[r2SCAN] Cs2AgTcBr6 in Fm-3m, no. 225: calculated band gap = 0.00 eV
[HSE06] Ni3Cm4O9 in C2/m, no. 12: calculated band gap = 2.99 eV
[HSE06] Sr (strontium) in Fm-3m, no. 225, no spin: calculated band gap = 0.00 eV; vs experimental value: Sr (fcc, Fm-3m): band gap = 0 eV (a metal, no gap)
[GW (G0W0 from r²SCAN)] Ca3AsCl3 in Pm-3m: calculated band gap = 3.91 eV
[HSE06] NaHfF5 in Fmm2, no. 42: calculated band gap = 8.13 eV
[r2SCAN] K2PdAs2 in Cmcm, no. 63: calculated band gap = 0.93 eV
[r²SCAN+U] Na4Ni3Sb2O10 in C2/m, no. 12: calculated band gap = 2.61 eV
[r²SCAN+rVV10] Cs5NaSe3 in Amm2, no. 38: calculated band gap = 2.35 eV
[HSE06] Li5In2Al3S10 in C222: calculated band gap = 3.94 eV
[PBE] Bi2Br3F3 in P2_1, no. 4, no spin: calculated band gap = 2.69 eV
[r2SCAN] RhBC3N3 in Imma, no. 74, no spin: calculated band gap = 0.00 eV
[DD-RSH-CAM] Li3Al2H8(BH4) in C2: calculated band gap = 8.23 eV
[HSE06] CsH2AsO4 in P21: calculated band gap = 6.01 eV
[HSE06] KAuTe in Cmcm: calculated band gap = 2.62 eV
[HSE06] Rb2LiTlF6 in Fm-3m, no. 225: calculated band gap = 5.55 eV
[r²SCAN+rVV10] BiCuI4 in Imma, no. 74: calculated band gap = 1.15 eV
[HSE06] LiAl(CO3)2 in P-31c, no. 163: calculated band gap = 6.69 eV
[HSE06] RbCoO2 in I-42d, no. 122: calculated band gap = 2.78 eV
[r2SCAN] ScCrS3 in R-3, no. 148: calculated band gap = 0.86 eV
[r2SCAN] Mn4O5 in I4/m, no. 87: calculated band gap = 0.00 eV
[r2SCAN] NaCl-type zirconium monoarsenide: calculated band gap = 0.00 eV; vs experimental value: ZrAs (P63/mmc): band gap = 0 eV (metallic, no gap)
[PBE] Cs2TlCrCl6 in Fm-3m: calculated band gap = 1.89 eV
[HSE06] NaCuS in P4/nmm, no. 129: calculated band gap = 1.60 eV
[HSE06] BiCdSbO6 in P312, no. 149: calculated band gap = 2.21 eV